At the LDA level, ordered Si$_{0.5}$Sn$_{0.5}$ (space group No. 186) shows a shear modulus (Hill average) of 40.25 GPa, a Young's modulus (Hill average) of 100.2 GPa, an elastic constant C11 of 125.7 GPa, an elastic constant C12 of 40.84 GPa, an elastic constant C13 of 28.21 GPa and an elastic constant C33 of 144.5 GPa.

According to PBE, ordered Hf$_{0.25}$Zr$_{0.75}$S$_{2}$ (space group No. 121) (pressurized to 0.5 GPa) has a lattice constant a of 6.232 Å, a lattice constant c of 12.84 Å, a density of 4.718 g/cm³, a mean distance to the nearest neighbour of 2.515 Å, a shortest distance from S to its first shell of neighbours of 2.449 Å and a longest distance from S to its first shell of neighbours of 2.737 Å.

According to SevenNet-0 (machine-learned potential), CuSn (space group No. 191) (+2.4% equibiaxial strain in (0001)) has a volume of 19.8 Å³/atom. When unstrained CuSn (P63/mmc) is measured, the volume is 19.33 Å³/atom (diffraction).

According to PBEsol, Ti$_{8}$C$_{5}$ (space group No. 166) (+1% equibiaxial strain in (11-20)) has a strain normal to the (11-20) plane of -0.471 %.

At the r2SCAN level, hexagonal WC (space group No. 187) shows a volume of 10.4 Å³/atom. Measurements on it find a volume of 10.32 Å³/atom (diffraction).

According to PBEsol, InBAl$_{2}$As$_{4}$ (space group No. 6) ([100] axis strained uniaxially by -1.6%) (remark: doubtful) has an electron effective mass of 0.26 m_e.

According to PBEsol+D3, NaCsGeF$_{6}$ (space group No. 216) has a Poisson's ratio (Hill average) of 0.307, a longitudinal speed of sound in a polycrystal of 3.899 km/s, a transverse speed of sound in a polycrystal of 2.058 km/s and an elastic Debye temperature of 267.6 K.

At the PBE level, marcasite-type OsP$_{2}$ (space group No. 58) (+1.6% strain along [010], no Poisson relaxation) (remark: doubtful) shows a static dielectric constant of 30.6.

According to PBEsol, wurtzite BAs (space group P63mc) (remark: doubtful: it includes the strain energy of another functional's geometry) has an energy relative to the zinc blende structure of 8.02 meV/atom.

According to vdW-DF-cx, L12 Fe$_{3}$Pt has a magnetic moment of 2.02 μB/atom. Experiment gives Fe3Pt (Pm-3m) a saturation moment per atom of 2.15 μB.

According to PBEsol, TiVC2 (space group R-3m) has a density of states within about 0.2 eV of the Fermi level of 0.419 states/eV per atom and a mean Fermi velocity of 4.056 10⁵ m/s.

At the PBE+rVV10L level, Ba$_{3}$Zr$_{3}$Sn$_{2}$C$_{2}$ (space group No. 115) (remark: doubtful: it includes the strain energy of another functional's geometry) shows a formation energy of 0.01 eV/atom.

At the r²SCAN+D4 level, PbFCl-type BiOBr ([100] axis strained uniaxially by +1.5%) shows a volume of 21.1 Å³/atom. As measured, unstrained BiOBr (P4/nmm) has a volume of 20.64 Å³/atom (diffraction).

At the PBE level, CuZnO$_{2}$ (space group No. 156) shows a magnetic moment of 0.16 μB/atom.

According to PBE, Ag$_{3}$Cu$_{3}$Sn$_{2}$ (space group No. 6) (+2% equibiaxial strain in (001)) has a lattice constant a of 5.040 Å, a lattice constant b of 4.609 Å, a lattice constant c of 5.938 Å, a density of 9.050 g/cm³, a mean distance to the nearest neighbour of 2.742 Å and a shortest distance from Cu to its first shell of neighbours of 2.645 Å.

At the HSE06@PBE level, MgSiAs$_{2}$O$_{8}$ (space group No. 38) (+2% strain along [010], no Poisson relaxation) shows a calculated band gap of 4.03 eV.